* TiNiSi (#216), +1.6% uniaxial strain along [111]: PBE (remark: doubtful) mean electronic relative permittivity 21.81, long-wavelength refractive index (mean over directions) 4.670
* ZrO<sub>2</sub> (#60): PBEsol mean electronic relative permittivity 5.165, long-wavelength refractive index (mean over directions) 2.273 [lab value: ZrO2 (phase not stated): electronic permittivity = 4.84, refractive index = 2.1 (at 633 nm)]
* zinc-blende GaN: LDA mean electronic relative permittivity 5.747 [lab value: electronic permittivity = 5.3 (zincblende, 300 K)]
* 4H-SiC (P63mc), at 15 GPa: LDA mean electronic relative permittivity 6.990 [lab value: SiC (4-layer polytype, P63mc) at ambient pressure: electronic permittivity = 6.56 (in the basal plane, long-wavelength limit of Cauchy fit to measured indices)]
* Rb<sub>2</sub>FBr (#127), at 8 GPa: r²SCAN+D3(BJ)-ATM mean electronic relative permittivity 2.667
* B1 PbTe: LDA (remark: doubtful) mean electronic relative permittivity 33.44, long-wavelength refractive index (mean over directions) 5.782 [lab value: electronic permittivity = 32.8 (NaCl type, 300 K), refractive index = 5.7 (rock salt, 300 K)]
* B3 AlP: PBE mean electronic relative permittivity 8.156, long-wavelength refractive index (mean over directions) 2.856, birefringence (extraordinary less ordinary index) 0.000 [lab value: electronic permittivity = 7.6 (zincblende, 300 K), refractive index = 2.99 (zinc-blende, at 500 nm)]
* 3R-GaSe, -2% biaxial strain in the (0001) plane: PBE+D3(BJ) (remark: doubtful) mean electronic relative permittivity 7.902, long-wavelength refractive index (mean over directions) 2.811 [lab value: unstrained GaSe (phase not stated): electronic permittivity = 7 (single crystal, optical dielectric constant), refractive index = 2.75 (single crystal, at 1547 nm)]
* ZrHf<sub>2</sub>N<sub>4</sub> (#160): PBEsol (remark: doubtful) mean electronic relative permittivity 9.930, long-wavelength refractive index (mean over directions) 3.151
* CaF<sub>2</sub> (#225), +2% biaxial strain in the (001) plane: PBEsol mean electronic relative permittivity 2.264, long-wavelength refractive index (mean over directions) 1.505, birefringence (extraordinary less ordinary index) -0.010 [lab value: CaF2 (Fm-3m): size of the birefringence = 0.0025 (evaporated film, from columnar microstructure, optic axis normal to film); unstrained CaF2 (Fm-3m): electronic permittivity = 2.06; unstrained CaF2 (fluorite, Fm-3m): refractive index = 1.42 (polycrystal, at 2000 nm)]
* B1 LiCl, -1% biaxial strain in the (001) plane: LDA mean electronic relative permittivity 3.120, long-wavelength refractive index (mean over directions) 1.766, birefringence (extraordinary less ordinary index) 0.003 [lab value: unstrained LiCl (Fm-3m): electronic permittivity = 2.79 (square of refractive index), refractive index = 1.662 (at 589 nm, 298 K)]
* YInN<sub>2</sub> (#156): PBE (remark: doubtful) mean electronic relative permittivity 8.057, long-wavelength refractive index (mean over directions) 2.838
* SnGeO<sub>4</sub> (#65), +1.5% uniaxial strain along [010]: PBE (remark: doubtful) mean electronic relative permittivity 4.936
* BaSnO3 (Cmmm), on the lattice of PbSnO3: PBE (remark: doubtful) mean electronic relative permittivity 5.070, long-wavelength refractive index (mean over directions) 2.252 [lab value: BaSnO3 (Pm-3m): refractive index = 2.35 (single crystal, at 355 nm, melt-grown, ellipsometry); unstrained BaSnO3 (cubic perovskite, Pm-3m): electronic permittivity = 3.3 (single crystal)]
* MgCdZnO<sub>3</sub> (#156), +2% biaxial strain in the (11-20) plane: PBEsol (remark: doubtful) mean electronic relative permittivity 5.216, long-wavelength refractive index (mean over directions) 2.284
* BiTeCl (#186), +1.6% biaxial strain in the (0001) plane: PBE+D3(BJ) (remark: doubtful) mean electronic relative permittivity 9.565, long-wavelength refractive index (mean over directions) 3.093
* SnSSe (#10): PBE+D3(BJ) (remark: doubtful) mean electronic relative permittivity 10.19, long-wavelength refractive index (mean over directions) 3.193
* Mg<sub>3</sub>ZnO<sub>4</sub> (#221), +0.75% shear strain between [001] and [110]: revPBE+U+D4 mean electronic relative permittivity 3.658, long-wavelength refractive index (mean over directions) 1.913
* KLaSn2O6 (P4/mmm): PBEsol mean electronic relative permittivity 4.605, long-wavelength refractive index (mean over directions) 2.146, birefringence (extraordinary less ordinary index) -0.023
* Mo<sub>4</sub>Se<sub>5</sub>Te<sub>3</sub> (#6), -1% biaxial strain in the (001) plane: PBE+D3(BJ) (remark: doubtful) mean electronic relative permittivity 15.81, long-wavelength refractive index (mean over directions) 3.977
* Ba<sub>2</sub>HfPbO<sub>6</sub> (#87): PBEsol mean electronic relative permittivity 5.272, long-wavelength refractive index (mean over directions) 2.296, birefringence (extraordinary less ordinary index) 0.023, lowest optical phonon at the zone centre (negative if imaginary) 21.20 cm⁻¹
* Rb<sub>2</sub>PtC<sub>2</sub> (#164): PBEsol (remark: doubtful) mean electronic relative permittivity 8.498, long-wavelength refractive index (mean over directions) 2.915
* defect chalcopyrite CdGa<sub>2</sub>Te<sub>4</sub>: PBEsol (remark: doubtful) mean electronic relative permittivity 10.61, long-wavelength refractive index (mean over directions) 3.257 [lab value: refractive index = 3 (spectroscopic ellipsometry)]
* YAlN2 (P3m1): PBE+D2 mean electronic relative permittivity 6.118, long-wavelength refractive index (mean over directions) 2.474, birefringence (extraordinary less ordinary index) -0.137